Computed values

Q: What does r2SCAN+rVV10 give for potassium copper vanadium selenide (KCu₂VSe₄) (Ama2)?
A: The formation energy is -0.8 eV per atom.

Task: estimate the r2SCAN+rVV10 result for barium bismuth oxide (BaBi₂O₆) (P3̄1m).
Answer: shear modulus 33 GPa and Young's modulus 86 GPa

Task: estimate the DFT (PBE) result for neodymium chromium nitride (Nd₂CrN₃) (Immm).
Answer: density 7.35 g/cm³, energy above competing phases 17 meV/atom and states at Fermi level 0.44 per eV per atom

Q: What does DFT (PBE) give for iron sesquioxide (Fe₂O₃) (I4̄m2)?
A: The volume is 14 Å³ per atom.
Experimentally, Fe2O3 (R-3c) has a volume of 10.09 Å³/atom (diffraction).

Q: What does DFT (r2SCAN) give for chlorine(I) oxide (Cl₂O) (I4₁/amd)?
A: The formation energy is 0.2 eV per atom.

Task: estimate the DFT (r2SCAN) result for intermetallic Rb₃AuSn₄ (Pmmn).
Answer: net magnetic moment 0.0 μB per atom

Task: estimate the r2SCAN+rVV10 result for sodium magnesium tin sulfide (Na₂MgSnS₄) (P2/m).
Answer: density 3.30 g/cm³, energy above competing phases 3 meV/atom and cohesive energy 3.69 eV/atom

Q: What does DFT (r2SCAN) give for tetragonal triiron boride (I4̄)?
A: The density is 7.50 g/cm³, the energy above competing phases is 38 meV/atom, the cohesive energy is 5.19 eV/atom and the states at Fermi level is 0.50 per eV per atom.
Measurements on it find a density of 7.3 g/cm³ (tetragonal).

Q: What does r2SCANh give for Ba₂H₃I (P3̄m1)?
A: The calculated least direct gap is 3.68 eV, the calculated band gap with spin-orbit coupling is 3.28 eV, the density is 4.72 g/cm³ and the energy above competing phases is -12 meV/atom.

Task: estimate the DFT (PBE) result for Ta2C (Pnnm).
Answer: bulk modulus 262 GPa

Task: estimate the r2SCAN+rVV10 result for Ni3ReO6 (R3).
Answer: volume 10 Å³ per atom

Q: What does r2SCAN+rVV10 give for sodium lithium telluride (NaLiTe) (Pnma)?
A: The volume is 24 Å³ per atom.
In the lab, it shows a volume of 25.07 Å³/atom (diffraction).

Q: What does hybrid DFT (HSE06) give for Cu2ZnGeS4 (P-42c)?
A: The calculated band gap is 1.0 eV.
Experimentally, Cu2ZnGeS4 (phase not stated) has a band gap of 2.0 eV (direct).

Task: estimate the DFT (r2SCAN) result for sodium iron sulfide (Na₃Fe₄S₆) (Cm).
Answer: calculated band gap 0.0 eV

Q: What does DFT (r2SCAN) give for thallium calcium bromide (TlCaBr₃) (Pnma)?
A: The density is 4.77 g/cm³, the energy above competing phases is 10 meV/atom and the cohesive energy is 3.43 eV/atom.

Task: estimate the DFT (r2SCAN) result for dysprosium gold cadmium germanide (Dy₂AuCd₂Ge₃) (P6₃/mmc) (remark: 4f moments left out).
Answer: net magnetic moment 0.0 μB per atom

Task: estimate the rev-vdW-DF2 result for IBrCl₂ (P1̄).
Answer: density 3.64 g/cm³ and energy above competing phases 4 meV/atom

Q: What does DFT (r2SCAN) give for lanthanum bismuth oxide (LaBiO₃) (Pnma)?
A: The formation energy is -2.4 eV per atom.

Task: estimate the r2SCAN+U result for lead manganite (PbMnO₃) (Fd3̄m).
Answer: largest atomic moment 2.62 μB, magnetisation 0.52 T, size of the spin polarisation at Fermi level 87 % and lead of parallel spins over the best other order 28 meV per magnetic atom

Q: What does PBEsol+DMFT at 600 K give for mercury manganese bromide (Hg₂MnBr₆) (P3̄1m)?
A: The magnetic ions' share of the states at the poorer edge of that gap is 2 %.

Q: What does r2SCAN+U give for cerium yttrium scandium oxide (CeYSc₂O₆) (Pmc2₁)?
A: The density is 5.42 g/cm³ and the energy above competing phases is 14 meV/atom.

Q: What does r2SCAN+rVV10 give for CuLuGeSe₄ (Imma)?
A: The net magnetic moment is 0.0 μB per atom.

Q: What does DFT (r2SCAN) give for a (101̄3)-oriented surface of intermetallic ScMgTl (P6₃/mmc)?
A: The surface energy is 1.1 J/m².

Q: What does DFT (r2SCAN) give for strontium gadolinium vanadium oxide (SrGdVO₄) (I4mm)?
A: The volume is 13 Å³ per atom.